First-principles data

BaScAgSe3 [P21/m], -1.6% biaxial strain in the (001) plane | r²SCAN | calculated energy band gap 0.89 eV
beta-vanadium(V) oxide [P2_1/m], +2% [010] uniaxial strain | HSE06+D3(BJ) | calculated energy band gap 2.73 eV; vs expt.: unstrained V2O5 (Pmmn): band gap = 2.34 eV
Ca2Ni2O5 [P4/mmm], +1.2% isotropic strain within the (110) plane | HSE (remark: doubtful) | calculated energy band gap 0.89 eV
Ba4Pd4Li3CdZn4 [R3m] | HSE | calculated energy band gap 0.00 eV
Sr6MoW3O18 [R3] | HSE | calculated energy band gap 4.60 eV
GaAl2N2As [P3m1], +0.75% isotropic strain within the (10-10) plane | GGA-PBEsol | calculated energy band gap 0.00 eV
Rb8AgAuBr6 [Immm] | HSE | calculated energy band gap 2.77 eV
Nb4Ru5Ag [C2/m] | AM05 | calculated energy band gap 0.00 eV
Pb3Zn3S2Se4 [P-3m1] | HLE16 | calculated energy band gap 0.51 eV
TiPd2 [I4/mmm], uniaxial [100] strain of +3%, laterally clamped | HSE | calculated energy band gap 0.00 eV
Mg2Mn2S3Te [R3m], on the lattice of Mg2Hg2S3Te | HSE | calculated energy band gap 1.74 eV
Ca4P2BrI [R-3m] | MGGAC | calculated energy band gap 2.28 eV
Pd3PtNi6 [Pm], Pm configuration, 18% heteroatomic pairs | PBEsol+DMFT | calculated energy band gap 0.00 eV
Pt5Ni2 [I4/mmm], +1% [110] uniaxial strain | HSE | calculated energy band gap 0.00 eV
Pb4PtS2Se3 [R3m] | HSE | calculated energy band gap 0.00 eV
Ga2Al4As5P [P3m1] | evGW0@r2SCAN | calculated energy band gap 2.08 eV
C6H2B2F2Se4 [P-1] | SCAN0 | calculated energy band gap 4.77 eV
zinc gallium selenide [Fd-3m] | GLLB-SC | calculated energy band gap 1.03 eV; vs expt.: ZnGa2Se4 (phase not stated): band gap = 2.2 eV (298 K, approximate)
CaMgZn2Se4 [P1] | HSE (remark: doubtful: a label or description may not fit the structure that was computed) | calculated energy band gap 2.54 eV
CaTiIrGa [F-43m] | HSE | calculated energy band gap 1.27 eV
TiZr2S2Se4 [P3m1], under 0.5 GPa pressure | optB88-vdW (remark: doubtful: the gap is so narrow that the bands may be crossed or inverted) | calculated energy band gap 0.10 eV
LiCu2AgZrSe4 [P-42m], +4.5% shear strain between [001] and [100] | LDA | calculated energy band gap 1.11 eV
ordered Rb0.8Cs0.2I [Immm] | r²SCAN | calculated energy band gap 4.42 eV
antimony(III) telluride [R-3c], -1% [1-100] uniaxial strain | HSE | calculated energy band gap 0.86 eV; vs expt.: unstrained Sb2Te3 (tetradymite, R-3m): band gap = 0.3 eV (298 K)
Li3RhO4 [I4/mmm] | HSE | calculated energy band gap 0.00 eV
Cd4SnO5 [R3m], under 8 GPa pressure | HSE | calculated energy band gap 0.00 eV
BeAu2SiTeSe3 [P1], using the BeAg2SiTeSe3 cell parameters | HSE | calculated energy band gap 1.72 eV
fergusonite gadolinium niobate, +3% isotropic strain within the (001) plane | DD-PBE0 | calculated energy band gap 5.69 eV; vs expt.: unstrained GdNbO4 (monoclinic fergusonite, C2/c): band gap = 4.93 eV (powder, UV-vis diffuse reflectance)
B2 VRu [Pm-3m], under 8 GPa pressure | HISS | calculated energy band gap 0.00 eV; vs expt.: VRu (CsCl type, Pm-3m) at ambient pressure: band gap = 0 eV (a metal, no gap)
In2Ga2SSe3 [Pm], -1.2% isotropic strain within the (001) plane | N12-SX | calculated energy band gap 1.93 eV
Mo3Ga2 [P4/mbm] | SOGGA11 | calculated energy band gap 0.00 eV
NbWCo3 [Cc] | HISS | calculated energy band gap 0.00 eV